At the rVV10 level, α-Bi2SeO5 [Aem2, No. 39] (+5.4% shear strain between [001] and [100]) shows a calculated bandgap of 2.66 eV. At the BLYP level, NbNi2 [Immm, No. 71] (+3.6% shear strain between [001] and [100]) shows an average DOS within approximately ±0.2 eV of the Fermi level of 0.717 states/eV per atom and an average electron speed at the Fermi level of 3.928 10⁵ m/s. At the OFR2 level, ZrTi5AlAs2 [Amm2] shows an average DOS within approximately ±0.2 eV of the Fermi level of 0.432 states/eV per atom. At the MACE-MPA-0 (machine-learned potential) level, MgGaSiN3 [Cc, No. 9] shows a ΔH_f of -1.00 eV per atom. At the r2SCAN meta-GGA level, Cu2MnSiSSe3 [Cm, No. 8] shows a ΔH_f of -0.57 eV per atom. At the MEAM (force field) level, CoNi3Al4 [Pmmm] (+2% biaxial strain in the (100) plane) shows a strain energy per atom of 5.232 meV per atom and an average in-plane normal stress (+ tensile, − compressive) of 2.945 GPa. According to HSE06 hybrid DFT, Ti3Ru [P4/mmm, No. 123] has a calculated bandgap of 0.00 eV. At the DFT-LDA level, C3H20N4S10 [Fmm2] (remark: doubtful) shows a harmonic mean of the directional hole effective masses of 5.630 mₑ. At the DFT (PBEsol) level, BaEuIrZn6 [P3m1, No. 156] shows an average volume per atom of 19.2 A^3/atom. According to r2SCAN meta-GGA, CaCo2Sn7 [I4/mmm] has a ρ_calc of 7.461 g cm⁻³, a mean nearest-neighbour (NN) spacing of 2.770 angstrom, a lattice constant a of 4.459 angstrom, a cell parameter along the c axis of 22.14 angstrom and a mean distance between the cobalt site and the 8 closest atoms of 2.688 angstrom. At the r2SCAN meta-GGA level, Zr3TiNb2Ge4 [Amm2, No. 38] shows a ΔH_f of -0.79 eV per atom. At the HISS level, VCo4Al3 [P4/mmm, No. 123] (remark: doubtful: the cell isn't fully relaxed) shows a calculated bandgap of 0.00 eV. According to HSEsol, 3R beta-CuCNS [R3m] has a calculated min. direct gap of 3.665 eV and a median photon energy of the optical transitions of 6.603 eV. When CuCNS (rhombohedral beta-CuCNS, R3m) is measured, the smallest direct gap is 3.84 eV (film, UV-vis absorption). According to r2SCAN meta-GGA, Pb3Ge2Sn [I-4m2, No. 119] has an average volume per atom of 34.0 A^3/atom. At the HSE06 hybrid DFT level, Co3Al4 [I4/mmm, No. 139] (+1.5% biaxial strain in the (001) plane) shows a net magnetization of 0.51 Bohr magnetons per atom. At the PBEsol+SOC level, TlFeCl6 [R-3, No. 148] shows a largest local magnetic moment (spin contribution) of 3.761 μB and a max. abs. orbital moment on a single atom of 0.036 μB.